Simulation summary

Q: What does PET-MAD-S 1.6 (machine-learned potential) give for orthorhombic Sn3SSe2 (space group Immm)?
A: The incompressibility is 51 GPa.

Task: estimate the SevenNet-l3i5+D3(BJ) (machine-learned potential) result for monoclinic magnesium metasilicate (space group Cm).
Answer: lowest optical phonon frequency at Γ (imaginary shown as negative) -48.33 cm⁻¹

Q: What does LDA give for AuCu3Sn4 (space group P2/m) (remark: doubtful: it includes the strain energy of another functional's geometry)?
A: The ΔH_f is -0.1 eV per atom.

Task: estimate the PBE result for w-boron nitride (space group P63mc) (-1.5% biaxial strain in the (0001) plane).
Answer: average volume per atom 6 Å³ per atom
As measured, unstrained BN (F-43m) has a volume of 5.91 Å³/atom (diffraction).

Q: What does PBE+U give for natalyite (NaVSi2O6)?
A: The ΔH_f is -3.0 eV per atom.

Task: estimate the PBE result for monoclinic RuIrCo2 (space group C2/m) (+1.6% uniaxial strain along [010]).
Answer: calculated band gap 0.0 eV

Task: estimate the PBE0@PBE result for LiInHf2O6 (space group R3) (+2% uniaxial strain along [0001]).
Answer: calculated direct band gap 6.596 eV

Task: estimate the MACE-MPA-0 (machine-learned potential) result for rhombohedral YSc2In2N5 (space group R-3m) (+1% biaxial strain in the (11-20) plane, other dimensions held).
Answer: strain energy per atom 2.842 meV/atom and average in-plane stress (tensile positive) 3.487 GPa

Q: What does PBE give for trigonal ordered Ga0.5Al0.5P (space group P3m1) (P3m1 order with 50% unlike pairs)?
A: The energy difference ΔE with respect to the P3m1 arrangement having 38% dissimilar-atom pairs is 0.588 meV/atom.

Q: What does r²SCAN give for SnSi2Ge3 (space group Cm) (Cm order)?
A: The ΔH_f is 0.1 eV per atom.

Q: What does PBEsol give for monoclinic Zr2TiGeO8 (space group Cm)?
A: The average volume per atom is 13 Å³ per atom.

Q: What does PET-OMat-S (machine-learned potential) give for rock-salt lead selenide (space group Fm-3m) (-1.6% biaxial strain in the (001) plane) (remark: without LO-TO splitting)?
A: The ω_max(Γ) is 53 cm⁻¹.
In the lab, unstrained PbSe (Fm-3m) shows a zone-centre TO phonon of 44 cm⁻¹ (300 K).

Task: estimate the r2SCAN+rVV10 result for monoclinic H4MnO2Br2 (space group C2/m) (+3% uniaxial strain along [010]) (remark: not the ground state).
Answer: calculated band gap 3.0 eV

Q: What does PBE give for monoclinic ordered PbS0.5Te0.5 (space group Pm)?
A: The harmonic average of the effective mass of holes over crystal directions is 0.174 mₑ.

Q: What does SevenNet-l3i5 (machine-learned potential) give for rhombohedral BaSrNBr (space group R3m)?
A: The ΔH_f is -1.3 eV per atom.

Task: estimate the PBE result for Fe6Co5Ni (space group Cmmm) (+2% biaxial strain in the (100) plane).
Answer: total magnetic moment per atom 2.2 μ_B/atom

Q: What does PET-OMat-S (machine-learned potential) give for In4Ga2NAs5 (space group C2)?
A: The average volume per atom is 25 Å³ per atom.

Q: What does PBE give for orthorhombic SnFeGe (space group Ima2) (no spin)?
A: The calculated band gap is 0.0 eV.

Q: What does LDA give for zinc-blende gallium nitride (space group F-43m) (+2.4% uniaxial strain along [001], other dimensions held) (remark: without LO-TO splitting)?
A: The ω_max(Γ) is 537 cm⁻¹.
As measured, unstrained GaN (F-43m) has a highest zone-centre phonon of 552 cm⁻¹.

Q: What does PBEsol give for Sc2InGaO6 (space group R3)?
A: The lattice parameter a is 5.293 Å, the c-axis length is 13.98 Å, the crystal density is 5.441 g/cm^3 and the nearest-neighbor distance averaged over all atoms is 2.016 Å.

Task: estimate the SevenNet-0 (machine-learned potential) result for orthorhombic Fe3Co7 (space group Amm2) (-1% biaxial strain in the (001) plane).
Answer: strain energy per atom 1.211 meV/atom and average in-plane stress (tensile positive) -1.821 GPa

Q: What does PBE give for monoclinic PtPd2Ni3Si3 (space group Pm)?
A: The ΔH_f is -0.6 eV per atom.

Task: estimate the SevenNet-l3i5 (machine-learned potential) result for tetragonal Cs2RbI3 (space group I4/mmm).
Answer: average volume per atom 58 Å³ per atom

Task: estimate the r2SCAN+rVV10 result for L12 Fe3Pt (space group Pm-3m) (remark: doubtful: it includes the strain energy of another functional's geometry).
Answer: ΔH_f -0.1 eV per atom